PET-OMat-S (machine-learned potential) predicts that Y2Sc2Se3S (space group Pm) (-1% biaxial strain in the (001) plane) has an average volume per atom of 21.5 Å^3/atom.

PBEsol predicts that Ba2CuAu (space group P63/mmc) (-1.5% uniaxial strain along [1-100]) has an average volume per atom of 35.8 Å^3/atom.

RPA@r2SCAN predicts that B4 N3 P1 (space group Imm2) (remark: doubtful: the cell and its end members may not have kept one structure) has a mixing energy relative to BN and BP in the Fmm2 structure of 296.2 meV/atom.

PBEsol gives Mo4 Nb3 W1 (space group P4/mmm) a compression modulus of 248 GPa.

r2SCAN+SOC gives C1 Ge1 Mo2 (space group R3m) a formation energy per atom of -0.04 eV atom⁻¹.

Experiment gives unstrained KBrF6 (R-3) a highest zone-centre phonon of 566 cm⁻¹ (powder, Raman spectroscopy at room temperature). PBEsol gives potassium hexafluorobromate (space group R-3) (in the unit cell of KClF6) (remark: without LO-TO splitting) a highest Γ-point phonon frequency of 559 cm-1.

PBEsol gives Al1 Cu1 La4 (space group P4/mmm) a mass per unit volume of 6.590 g cm⁻³, a mean NN distance of 3.155 Å, a lattice parameter a of 3.772 Å, a c of 11.44 Å and an Al-site bond length averaged over the 8 nearest neighbours of 3.185 Å.

HSE12s predicts that TaNbAsP (space group Pmm2) has a theoretical band gap E_g of 0.00 eV.

PBEsol predicts that barium disulfide (space group I4/mmm) has a lowest zone-center optical phonon frequency (negative if imaginary) of 45.14 cm-1.

rev-vdW-DF2 predicts that Ag1 H6 Ir1 K2 (space group P-3m1) has an average volume per atom of 15.0 Å^3/atom.

PBEsol predicts that ordered Mg0.25Zn0.75O (space group R-3m) (pressure: 8 GPa) has a lowest zone-center optical phonon frequency (negative if imaginary) of 107.8 cm-1, an average lattice thermal conductivity at room temperature of 9.010 W m-1 K-1, a κ_L perpendicular to c at room temperature of 9.775 W m-1 K-1, a lattice contribution to the c-axis thermal conductivity at room temperature of 7.479 W m-1 K-1 and a direction-averaged lattice contribution to the thermal conductivity at room temperature with every element isotopically pure of 9.197 W m-1 K-1.

PET-OMat-S (machine-learned potential) gives Ti4Co2Al3Ga3 (space group I4/mmm) a formation energy per atom of -0.44 eV atom⁻¹.